Computed values

| formula | symmetry | system | experiment | theory | result |
|---|---|---|---|---|---|
| TlHgCl3 | Pnma, no. 62 | (0 1 0) surface plane, d_slab = 8.6 Å | bulk TlHgCl3 (Pnma): band gap 2.74 eV (single crystal, 292 K, optical absorption edge) | HISS | calculated E_gap 4.40 eV |
| Ag2V3S6Se | P31m | - | - | HSE06 | N(E) within ~0.4 eV of E_F 0.376 states/eV per atom |